triclinic VBaF6 (P-1) by r²SCAN+U (remark: the magnetic order is undecided) → highest magnetic moment on any atom 0.77 μB, μ_0M_s 0.10 T, ferromagnetic stabilization energy relative to the lowest competing magnetic order 0.0 meV per magnetic atom
TiVO4 (P2/c) by r²SCAN+U → highest magnetic moment on any atom 0.79 μB, μ_0M_s 0.19 T, ferromagnetic stabilization energy relative to the lowest competing magnetic order 2.4 meV per magnetic atom
hexagonal GaMn6DyGe5 (P-6m2) by r²SCAN (remark: 4f moments left out) → highest magnetic moment on any atom 3.24 μB, μ_0M_s 0.00 T, abs(P(E_F)) 0.00 %, ferromagnetic stabilization energy relative to the lowest competing magnetic order -32 meV per magnetic atom
cubic Ni4MgY (F-43m) by r²SCAN (remark: the magnetic order is undecided) → highest magnetic moment on any atom 0.16 μB, μ_0M_s 0.07 T, abs(P(E_F)) 26 %, ferromagnetic stabilization energy relative to the lowest competing magnetic order 1 meV per magnetic atom
Mn3(AsO4)2 (P21/c) by r²SCAN+U (remark: the magnetic order is undecided) → highest magnetic moment on any atom 4.21 μB, μ_0M_s 0.00 T, ferromagnetic stabilization energy relative to the lowest competing magnetic order -9 meV per magnetic atom
schreibersite (triiron phosphide) by r²SCAN → highest magnetic moment on any atom 2.66 μB, μ_0M_s 1.79 T, abs(P(E_F)) 36 %, ferromagnetic stabilization energy relative to the lowest competing magnetic order 49 meV per magnetic atom [experiment: ordered moment = 1.84 μB (Fe3P type, for Fe, Fe(II) site, neutron diffraction), saturation magnetisation = 1.19 T (tetragonal, 293 K)]
monoclinic NbCoLaCaO6 (Pc) by r²SCAN → highest magnetic moment on any atom 2.56 μB, μ_0M_s 0.00 T, ferromagnetic stabilization energy relative to the lowest competing magnetic order -10 meV per magnetic atom
Sr2MnSn2O8 (C2/m) by r²SCAN+U → highest magnetic moment on any atom 2.68 μB, μ_0M_s 0.00 T, ferromagnetic stabilization energy relative to the lowest competing magnetic order -5 meV per magnetic atom
Cu2NiSiO5 (C2/m) by r²SCAN+U → highest magnetic moment on any atom 1.71 μB, μ_0M_s 0.00 T, ferromagnetic stabilization energy relative to the lowest competing magnetic order -9 meV per magnetic atom
tetragonal La4Ge2Bi (I-42d) by r²SCAN (remark: the magnetic order is undecided) → highest magnetic moment on any atom 0.07 μB, μ_0M_s 0.04 T, abs(P(E_F)) 32 %, ferromagnetic stabilization energy relative to the lowest competing magnetic order 2 meV per magnetic atom
orthorhombic FeNbSi (Pnma) by r²SCAN → highest magnetic moment on any atom 2.35 μB, μ_0M_s 0.00 T, abs(P(E_F)) 0.00 %, ferromagnetic stabilization energy relative to the lowest competing magnetic order -66 meV per magnetic atom
monoclinic Ni2CoP2O8 (P21) by r²SCAN+U → highest magnetic moment on any atom 2.60 μB, μ_0M_s 0.00 T, ferromagnetic stabilization energy relative to the lowest competing magnetic order -6 meV per magnetic atom
tetragonal FeLaSi (P4/nmm) by r²SCAN → highest magnetic moment on any atom 2.42 μB, μ_0M_s 0.00 T, abs(P(E_F)) 0.00 %, ferromagnetic stabilization energy relative to the lowest competing magnetic order -166 meV per magnetic atom
Heusler SnFeCo2 by r²SCAN → highest magnetic moment on any atom 3.19 μB, μ_0M_s 1.32 T, abs(P(E_F)) 100 %, ferromagnetic stabilization energy relative to the lowest competing magnetic order 153 meV per magnetic atom [experiment: SnFeCo2 (Fm-3m): saturation moment per atom = 1.295 μB (film, 5 K, magnetometry)]
monoclinic V2HfO6 (C2/m) by r²SCAN+U → highest magnetic moment on any atom 0.73 μB, μ_0M_s 0.00 T, ferromagnetic stabilization energy relative to the lowest competing magnetic order -1 meV per magnetic atom
Cd2MnTe3 (I-4m2) by r²SCAN → highest magnetic moment on any atom 4.38 μB, μ_0M_s 0.00 T, ferromagnetic stabilization energy relative to the lowest competing magnetic order -47 meV per magnetic atom
Cs2CoPd2Se4 (Fmmm) by HSE → highest magnetic moment on any atom 2.51 μB, μ_0M_s 0.13 T
LiRh (P-6m2) by r²SCAN (remark: the magnetic order is undecided) → highest magnetic moment on any atom 0.37 μB, μ_0M_s 0.00 T, abs(P(E_F)) 0.00 %, ferromagnetic stabilization energy relative to the lowest competing magnetic order -3 meV per magnetic atom
GdNbO4 (C2/c) by r²SCAN → highest magnetic moment on any atom 6.88 μB, μ_0M_s 0.00 T, ferromagnetic stabilization energy relative to the lowest competing magnetic order -1 meV per magnetic atom
triclinic Co3Ca5Si4O16 (P-1) by r²SCAN+U (remark: the magnetic order is undecided) → highest magnetic moment on any atom 2.64 μB, μ_0M_s 0.30 T, ferromagnetic stabilization energy relative to the lowest competing magnetic order -1 meV per magnetic atom
orthorhombic Fe3B4 (Immm) by r²SCAN → highest magnetic moment on any atom 1.82 μB, μ_0M_s 0.00 T, abs(P(E_F)) 0.00 %, ferromagnetic stabilization energy relative to the lowest competing magnetic order -12 meV per magnetic atom
rhombohedral Co2Fe5 (R-3m) by r²SCAN → highest magnetic moment on any atom 3.00 μB, μ_0M_s 2.50 T, abs(P(E_F)) 6 %, ferromagnetic stabilization energy relative to the lowest competing magnetic order 200 meV per magnetic atom
hexagonal CrRa3S5 (P63/mcm) by r²SCAN → highest magnetic moment on any atom 2.74 μB, μ_0M_s 0.00 T, abs(P(E_F)) 0.00 %, ferromagnetic stabilization energy relative to the lowest competing magnetic order -30 meV per magnetic atom
L10 FeNi (P4/mmm) by r²SCAN → highest magnetic moment on any atom 2.95 μB, μ_0M_s 1.84 T, abs(P(E_F)) 55 %, ferromagnetic stabilization energy relative to the lowest competing magnetic order 136 meV per magnetic atom [experiment: Fe0.5Ni0.5 (alloy, Fm-3m): ordered moment = 2.6 μB (for Fe, neutron diffraction and magnetometry); FeNi (Fm-3m): saturation magnetisation = 1.596 T (298 K)]
Co2N (Pnnm) by r²SCAN → highest magnetic moment on any atom 1.10 μB, μ_0M_s 0.00 T, abs(P(E_F)) 0.00 %, ferromagnetic stabilization energy relative to the lowest competing magnetic order -28 meV per magnetic atom
cyanochroite (K2Cu(SO4)2·6H2O) by r²SCAN+U+rVV10 (remark: the magnetic order is undecided) → highest magnetic moment on any atom 0.78 μB, μ_0M_s 0.04 T, ferromagnetic stabilization energy relative to the lowest competing magnetic order 0.0 meV per magnetic atom
monoclinic MoFeLiO4Cl (P21/m) by r²SCAN+U → highest magnetic moment on any atom 3.39 μB, μ_0M_s 0.00 T, ferromagnetic stabilization energy relative to the lowest competing magnetic order -21 meV per magnetic atom
orthorhombic AgBa2O3 (Immm) by r²SCANh → highest magnetic moment on any atom 0.22 μB, μ_0M_s 0.00 T
orthorhombic Co4Hf3Ge2Si2 (Immm) by r²SCAN → highest magnetic moment on any atom 0.62 μB, μ_0M_s 0.15 T, abs(P(E_F)) 1 %, ferromagnetic stabilization energy relative to the lowest competing magnetic order 4 meV per magnetic atom
triclinic Ni6O7 (P-1) by r²SCAN (remark: the magnetic order is undecided) → highest magnetic moment on any atom 1.58 μB, μ_0M_s 0.00 T, ferromagnetic stabilization energy relative to the lowest competing magnetic order -93 meV per magnetic atom
tetragonal NbZrFeO6 (P42nm) by r²SCAN+U → highest magnetic moment on any atom 4.04 μB, μ_0M_s 0.00 T, ferromagnetic stabilization energy relative to the lowest competing magnetic order -6 meV per magnetic atom
hexagonal FeScGe (P-62m) by r²SCAN → highest magnetic moment on any atom 2.79 μB, μ_0M_s 0.00 T, abs(P(E_F)) 0.00 %, ferromagnetic stabilization energy relative to the lowest competing magnetic order -9 meV per magnetic atom [experiment: ordered moment = 0.53 μB (for Fe, at 4 K, by neutron diffraction, on a single crystal)]